DFT results

GW (G0W0@HSE06) predicts that Cu2CdSiSTe2Se (Cm) (+1.2% shear strain between [100] and [010]) has a theoretical minimum direct band gap of 1.288 eV.
DFT-PBEsol gives the silver cadmium gallium selenide AgCd2GaSe4 (#121) (remark: without LO-TO splitting) a highest optical phonon frequency at Γ of 234 cm-1.
DFT-PBEsol predicts that intermetallic Lu2RhNi (#123) has a bulk modulus B0 of 120 GPa.
DFT-r2SCAN gives intermetallic VRuCuZn (#216) a V/N of 13.0 Å^3/atom.
DFT-HSE06 gives SbAsO4 (I41/a) a heat of formation of -1.15 eV per atom.
PET-OMat-S (machine-learned potential) predicts that intermetallic Mg2Y3Ag (#123) (remark: without LO-TO splitting) has a highest optical phonon frequency at Γ of 220 cm-1.
DFT-r2SCAN gives the strontium calcium tin telluride Sr2CaSnTe4 (#10) a static k value of 22.7.
HSEsol gives L10 CoPt (P4/mmm) (remark: doubtful: the cell isn't fully relaxed; without LO-TO splitting) a highest optical phonon frequency at Γ of 220 cm-1.
DFT-r2SCAN gives TlGeSbCl6 (#149) a direction-averaged hole mass mh (harmonic mean) of 0.722 m₀.
DFT-HSE06 predicts that the potassium sodium gold selenide KNa2AuSe2 (#58) has a V/N of 27.6 Å^3/atom.
DFT (LDA) gives RbMoTeO6 (#149) a DOS within ~0.2 eV of EF of 0.214 states/eV per atom.
DFT-PBEsol gives the hafnium indium nitride Hf3InN (#221) a Hill shear modulus of 13.95 GPa, a polycrystalline Young's modulus (Hill) of 40.65 GPa, a C11 of 165.8 GPa, a C12 of 154.0 GPa, a C44 of 24.55 GPa and a Poisson's ratio (Voigt–Reuss–Hill average) of 0.457.
DFT (LDA) predicts that the cadmium tin oxide Cd2SnO4 (#12) has a heat of formation of -1.58 eV per atom.
MACE-MPA-0+D3(BJ) (machine-learned potential) gives MgYScHfO6 (#146) (ε_biax = -1.2% in the (0001) plane) a V/N of 12.0 Å^3/atom.
MS-PBEl gives intermetallic BaSn2 (#227) a V/N of 31.9 Å^3/atom. As measured, BaSn2 (P-3m1) has a volume of 34.65 Å³/atom (293 K, diffraction).
PBEsol+SOC predicts that intermetallic La2Co2RhNi (#12) has a net magnetization of 0.18 μ_B/atom.
LAK gives intermetallic ScTiAl4 (#216) a V/N of 17.0 Å^3/atom.
DFT-HSE06 predicts that InGa3As3Sb (#6) has an aggregate shear-wave velocity VS of 2.624 km s⁻¹ and a θD^el of 293.4 K.
MACE-MPA-0 (machine-learned potential) gives HfTiN2O (I4mm) a lowest q = 0 optical phonon frequency ν_opt (minus sign if imaginary) of 153.8 cm-1.
r2SCAN+D3(BJ) predicts that Ti2S3Se (#12) (keeping the Zr2S3Se lattice) (remark: without LO-TO splitting) has a highest optical phonon frequency at Γ of 338 cm-1.
DFT (LDA) predicts that Ag2HgSiS3Te (#8) has a heat of formation of -0.31 eV per atom.
AM05 predicts that the molybdenum nitride Mo2N (#166) has a DOS within ~0.2 eV of EF of 0.559 states/eV per atom and an average Fermi velocity of 4.173 10⁵ m/s.
GAM predicts that intermetallic NbNi2 (#71) has a V/N of 13.2 Å^3/atom.
r2SCAN+rVV10 gives the cadmium titanium tin carbide CdTi4SnC2 (#187) a V/N of 14.8 Å^3/atom.